First-principles data

With LAK, we obtain for lithium yttrium indium phosphide (LiYInP$_{2}$) (space group No. 47) (remark: doubtful: the k-mesh, or the interpolation on it, may be too coarse) a density of electronic states g(E) within roughly 0.2 eV on either side of the Fermi level of 0.260 states/eV per atom.
With MACE-MPA-0 (machine-learned potential), we obtain for GaBNAs (space group No. 187) (remark: doubtful: it includes the strain energy of another functional's geometry) a formation energy per atom of 0.13 eV per atom.
Calculations on TiSn (space group P63mc) with WC yield a calculated band-gap energy of 0.00 eV.
With DFT-PBEsol, we obtain for scandium indium gallium oxide (ScInGa$_{2}$O$_{6}$) (space group No. 146) (+1% [1$\bar{1}$00] uniaxial strain) an average lateral strain of -0.343 %.
Calculations on strontium aluminum zirconium oxide (SrAl$_{2}$ZrO$_{6}$) (space group No. 121) (external pressure of 10 GPa) with GW (G₀W₀@PBE) yield a calculated lowest direct band-gap energy E$_{dir}$ of 4.510 eV.
With DFT-PBEsol, we obtain for yttrium scandium indium nitride (YSc$_{2}$In$_{2}$N$_{5}$) (space group No. 166) (+0.5% equibiaxial strain in (11$\bar{2}$0)) a c-axis lattice parameter of 39.49 Å, a crystal density of 6.415 g/cm³, an average nearest-neighbour interatomic distance of 2.298 Å, a distance from nitrogen to the closest atom in its first coordination shell of 2.257 Å, a longest N–X distance (X = first-shell neighbor) of 2.353 Å and a strain along the (11$\bar{2}$0) plane normal of -0.294 %.
Calculations on Sr2RuSnO6 (space group I4/m) (+1.5% axial strain in the [110] direction) with DFT-PBE (remark: not the ground state) yield a density of electronic states g(E) within roughly 0.2 eV on either side of the Fermi level of 0.371 states/eV per atom, a DOS spin polarization near E$_{F}$ of -99.50 %, a maximum local spin moment of 1.417 μ_B, an E(ε) − E(0) of 1.292 meV per atom and a uniaxial stress (tension positive) of 2.737 GPa.
With PET-OMat-S (machine-learned potential), we obtain for Al$_{2}$NP (space group No. 31) a formation energy per atom of -0.78 eV per atom.
Calculations on 3C-SiC (space group F-43m) (+2% uniaxial strain along [001], other dimensions held) with DFT-r2SCAN yield an average nearest-neighbour interatomic distance of 1.899 Å, a distance from silicon to the closest atom in its first coordination shell of 1.899 Å and a longest Si–X distance (X = first-shell neighbor) of 1.899 Å.
With DFT-PBEsol, we obtain for TiCuSn intermetallic (space group No. 186) a cell volume per atom of 16.4 Å3/atom.
With DFT (LDA), we obtain for NiW$_{2}$ intermetallic (space group No. 225) a density of electronic states g(E) within roughly 0.2 eV on either side of the Fermi level of 1.235 states/eV per atom and a Fermi-surface average of v$_{F}$ of 3.925 10⁵ m/s.
Calculations on Hg$_{2}$STe (space group No. 156) with Stillinger-Weber (force field) yield a cell volume per atom of 29.0 Å3/atom.
With DFT-PBE, we obtain for GaAuGeTe$_{4}$ (space group No. 5) an a-axis length of 8.658 Å, a lattice parameter b of 11.89 Å, a c-axis lattice parameter of 6.121 Å, a crystal density of 6.330 g/cm³ and an average nearest-neighbour interatomic distance of 2.677 Å.
Calculations on GaB3N2P2 (space group P3m1) with rev-vdW-DF2 yield a direction-averaged hole mass m$_{h}$ (harmonic mean) of 0.957 m_e.
Calculations on 4H-Cu with DFT-PBEsol yield a cell volume per atom of 11.5 Å3/atom. Experimentally, Cu (Fm-3m) has a volume of 11.81 Å³/atom (diffraction).
Calculations on RuCu$_{2}$Al$_{6}$ intermetallic (space group No. 139) with DFT-r2SCAN yield a density of electronic states g(E) within roughly 0.2 eV on either side of the Fermi level of 0.409 states/eV per atom.
Calculations on titanium tungsten oxide (TiWO$_{5}$) (space group No. 107) (keeping the ZrWO$_{5}$ lattice) with DFT-PBEsol yield an average nearest-neighbour interatomic distance of 1.902 Å and an avg. NN distance at the Ti site (5 neighbors) of 1.977 Å.
With DFT-r2SCAN, we obtain for vanadium nitride (VN) (space group No. 216) a density of electronic states g(E) within roughly 0.2 eV on either side of the Fermi level of 0.999 states/eV per atom and a Fermi-surface average of v$_{F}$ of 2.548 10⁵ m/s.
With PET-OMat-S+D3(BJ) (machine-learned potential), we obtain for CdCl2-type NiCl$_{2}$ (external pressure of 4.5 GPa) a cell volume per atom of 17.2 Å3/atom. As measured, NiCl2 (R-3m) at ambient pressure has a volume of 20.31 Å³/atom (diffraction).
Calculations on AgIn2Sn2 (space group Fmm2) with DFT-PBEsol yield a formation energy per atom of 0.05 eV per atom.
With PBE+D3(BJ), we obtain for W3ZrS4Se4 (space group P-6m2) (+2.4% biaxial strain in the (0001) plane, other dimensions held) an average nearest-neighbour interatomic distance of 2.526 Å, a distance from tungsten to the closest atom in its first coordination shell of 2.456 Å and a longest W–X distance (X = first-shell neighbor) of 2.551 Å.
With MACE-MPA-0 (machine-learned potential), we obtain for Ba3Ti2SnO9 (space group Pmm2) a cell volume per atom of 13.8 Å3/atom.
Calculations on titanium nitride (TiN) (space group No. 194) (uniaxial [11$\bar{2}$0] strain of +2%, laterally clamped) with DFT-PBEsol yield a density of electronic states g(E) within roughly 0.2 eV on either side of the Fermi level of 0.557 states/eV per atom, an E(ε) − E(0) of 5.719 meV per atom and a uniaxial stress (tension positive) of 9.817 GPa.
Calculations on tin germanide (SnGe) (space group No. 44) (+1.2% equibiaxial strain in (100)) with PET-MAD-S 1.6 (machine-learned potential) yield an E(ε) − E(0) of 2.266 meV per atom and a direction-averaged in-plane stress σ$_{ip}$ (positive for tension) of 1.061 GPa.